DFT results

We ran rSCAN on NbMoCN (P3m1) and found that its atomic volume is 10.8 Å³ per atom.
When Au (Fm-3m) is measured, the volume is 16.88 Å³/atom (293 K, diffraction). We ran EAM (force field) on Au (Fm-3m) and found that its atomic volume is 17.0 Å³ per atom.
When MnCoNi6 (Pmm2) (+4.5% uniaxial strain along [001]) is calculated with DFT-PBE, the atomic volume is 11.4 Å³ per atom.
We ran MACE-MPA-0 (machine-learned potential) on AuAl3 (I4/mmm) and found that its atomic volume is 16.7 Å³ per atom.
We ran DFT-PBE on NbTi2TaGe4 (Pmmm) (at 16 GPa) and found that its atomic volume is 15.2 Å³ per atom.
We ran DFT (LDA) on ordered Hf0.5Zr0.5N (P-6m2) and found that its atomic volume is 11.4 Å³ per atom.
When SbInS2Te (Imm2) is calculated with PET-OMAD-S (machine-learned potential), the atomic volume is 31.5 Å³ per atom.
We ran DFT-PBE on Ca5As3H (P63/mcm) and found that its atomic volume is 23.2 Å³ per atom.